Simulation summary

Task: estimate the DFT (r2SCAN) result for MgSiF6 (space group R-3).
Answer: bulk modulus 33 GPa

Task: estimate the r2SCAN+rVV10 result for a (110) slab of uzonite (tetraarsenic pentasulfide).
Answer: surface energy 0.17 J/m2

Q: What does r2SCAN+rVV10 give for CrZrSe4 (space group No. 156)?
A: The energy of formation is -0.97 eV/atom.

Q: What does DFT (r2SCAN) give for Gd4CoCd (space group No. 216)?
A: The largest atomic moment is 7.51 μB, the magnetisation is 0.00 T and the size of the spin polarisation at Fermi level is 0.00 %.

Q: What does r2SCAN+DMFT at 600 K with a fixed double counting, paramagnetic give for CaMn2Ge2 (space group No. 139)?
A: The paramagnet's gap by DMFT is 0.0 eV, the largest instantaneous local moment along one axis by DMFT is 3.34 μB and the paramagnet's largest lasting local moment along one axis by DMFT is 3.05 μB.

Task: estimate the DFT (r2SCAN) result for Heusler ScPd2Al (space group No. 225) (spin polarization neglected).
Answer: bulk modulus 143 GPa

Task: estimate the DFT (r2SCAN) result for YZr2N (space group No. 65).
Answer: shear modulus 61 GPa and Young's modulus 151 GPa

Q: What does hybrid DFT (HSE06) give for nickel tantalate (space group No. 136)?
A: The volume is 11.3 Å³/atom.
In experiments on it, the volume is 11.33 Å³/atom (diffraction).

Task: estimate the r2SCAN+rVV10 result for monoclinic sodium yttrium chloride (space group No. 14).
Answer: bulk modulus 25 GPa

Q: What does DFT (r2SCAN) give for a (211) slab of Fe3B2 (space group No. 127)?
A: The surface energy is 2.66 J/m2.

Task: estimate the DFT (r2SCAN) result for Pd4Al3Ge (space group No. 146).
Answer: computed band gap 0.00 eV

Task: estimate the DFT (r2SCAN) result for the (102) surface of Ti3Nb2Mo (space group P21/m).
Answer: surface energy 2.25 J/m2

Task: estimate the r2SCAN+rVV10 result for Cs2SiI6 (space group No. 225).
Answer: energy of formation -0.97 eV/atom

Task: estimate the r2SCAN+U+rVV10 result for CrTcOF5·4H2O (space group No. 4).
Answer: density 3.22 g/cm³ and energy above competing phases 24 meV/atom

Task: estimate the DFT (r2SCAN) result for Y2Ir2Si (space group No. 15).
Answer: shear modulus 40 GPa and Young's modulus 108 GPa

Q: What does r2SCAN+U give for Na2MoF6 (space group No. 162)?
A: The volume is 13.4 Å³/atom.

Task: estimate the DD-r2SCANH result for minyulite (KAl2(PO4)2F·4H2O).
Answer: excess of the least direct gap over the band gap by DD-r2SCANH 0.00 eV

Task: estimate the DFT (r2SCAN) result for Fe5Co6Al (space group Immm).
Answer: bulk modulus 201 GPa

Task: estimate the hybrid DFT (HSE06) result for CrTi2O5 (space group No. 15).
Answer: computed least direct gap 1.63 eV, density 4.53 g/cm³ and energy above competing phases 6 meV/atom

Task: estimate the r2SCAN+rVV10 result for AgGaTeS (space group I212121).
Answer: energy of formation -0.43 eV/atom

Task: estimate the DFT (r2SCAN) result for Ti2Cr3Pt3 (space group No. 47).
Answer: computed band gap 0.00 eV

Q: What does DFT (r2SCAN) give for CoPt3O6 (space group No. 65)?
A: The volume is 11.1 Å³/atom.

Q: What does diffusion Monte Carlo on cohesion (with LDA's fixed nodes, against r2SCAN) give for LiAsTeO6 (space group No. 149)?
A: The correction by diffusion Monte Carlo to the cohesive energy is -0.13 eV per atom.

Q: What does DFT (r2SCAN) give for MgPt2Si2 (space group No. 129)?
A: The volume is 16.2 Å³/atom.

Task: estimate the DFT (r2SCAN) result for Ti3VC4 (space group No. 221).
Answer: net moment 0.00 μB/atom

Q: What does the RPA on the spins' coupling (on r2SCAN+U's orbitals) give for CaV4O9 (space group P4/n)?
A: The lead of parallel spins by the RPA is -8 meV per magnetic atom.

Task: estimate the G₀W₀@HSE06 with spin-orbit coupling result for MgHg4Te5 (space group I-4m2).
Answer: inversion energy by G0W0 (negative if inverted) 0.40 eV and margin of the class by G0W0 0.40 eV

Q: What does DFT (r2SCAN) give for Al3BC3 (space group No. 194)?
A: The volume is 11.4 Å³/atom.

Task: estimate the r2SCAN+rVV10 result for paracostibite (cobalt antimony sulfide).
Answer: shear modulus 93 GPa and Young's modulus 225 GPa

Task: estimate the r2SCAN+rVV10 result for a (001) slab of AgCd2AlS4 (space group No. 121).
Answer: surface energy 0.70 J/m2

Q: What does DFT (r2SCAN) give for a (11-20) slab of YPd2B (space group No. 180)?
A: The surface energy is 1.65 J/m2.

Q: What does DFT (r2SCAN) give for HfFeGe (space group No. 189)?
A: The volume is 15.5 Å³/atom.